First-principles data

* ScMg15 (P-6m2, no. 187): r²SCAN reflectivity (450 nm) 83 %, reflectivity (550 nm) 82 %, reflectivity (633 nm) 82 %, reflectivity (650 nm) 83 %
* Zr3Zn4Ga2 (C2/m, no. 12): r²SCAN dNN(Zn–Zn) 2.43 Å, NN Zn–Ga separation 2.47 Å, NN Zr–Zn separation 2.92 Å
* Sr2Ni4Ga3Si (P-4m2, no. 115): r²SCAN volume-normalized absorption cross section of a small nanosphere in water (400–700 nm) 28 μm²/μm³, volume-normalized absorption cross section of a small nanosphere in water (700–1350 nm) 5.1 μm²/μm³
* CsNaThO3 (P21/m, no. 11): r2SCAN+SOC valence-band spin splitting Δv 0.00 meV, VB spin-splitting coefficient α 0.00 eV Å, CB spin splitting 0.00 meV, SOC-induced spin-splitting parameter α (conduction band) 0.00 eV Å
* ZrAgZn (P-6m2, no. 187): r²SCAN NN Ag–Zn separation 2.66 Å, dNN(Zr–Zr) 2.89 Å
* K5Pb2S5 (C2/m): r2SCAN+rVV10 DOS at EF with SOC 0.19 per eV per atom
* Y2AsO (R-3m, no. 166): r²SCAN reflectivity (450 nm) 30 %, reflectivity (550 nm) 29 %, reflectivity (633 nm) 33 %, reflectivity (650 nm) 32 %
* Rb2USi4O12 (P-1): r²SCAN volume per atom 16 Å³/atom [experiment: volume = 15.75 Å³/atom (293 K, diffraction)]
* Zr6PtSn (Pm-3): r²SCAN reflectivity (450 nm) 58 %, reflectivity (550 nm) 69 %, reflectivity (633 nm) 74 %, reflectivity (650 nm) 74 %
* AgHg3Cl8 (P-1, no. 2): r2SCAN+rVV10 conduction-band mass along the layers 20 m₀, conduction-band density-of-states effective mass 12 m₀, conduction-band effective DOS at 300 K 9.9e+20 cm^-3, ΔE to next CB (same spin) 1.62 eV, hole effective mass mh* 7.5 m₀, in-plane hole effective mass 7.1 m₀
* BaWTeO5F2 (P21/c, no. 14): r²SCAN volume per atom 15 Å³/atom [experiment: volume = 15.17 Å³/atom (293 K, diffraction)]
* Cd(NO3)(OH)·H2O (Pbca): r2SCAN+rVV10 effective mass of electrons 4.80 m₀
* Sr2Ni3Al9 (C2/c, no. 15): r²SCAN N_4d(EF) of Sr in states/(eV·Sr atom) 0.35, N_3d(EF) of Ni in states/(eV·Ni atom) 0.16, N_3p(EF) of Al in states/(eV·Al atom) 0.14
* LaNiCu (C2/m, no. 12): r²SCAN interband contribution to ε2 at 3 eV 15, interband contribution to ε2 at 5 eV 6.8
* In2GeTe (I-42d): r2SCAN+rVV10 shifted to the HSE06 gap refractive index in the long-wavelength limit 3.62, electronic dielectric constant 13.1, optical constant n at 589 nm 4.65, long-wavelength birefringence 0.019, optical anisotropy Δn (589 nm) 0.156, direct absorption onset at α = 1 μm⁻¹ 0.61 eV
* Cs2La2PaSe6 (C2/m, no. 12): r2SCAN+rVV10 avg. Bader vol. (Cs) 39.7 Å³, avg. Bader vol. (La) 22.4 Å³, avg. Bader vol. (Pa) 21.6 Å³, avg. Bader vol. (Se) 40.6 Å³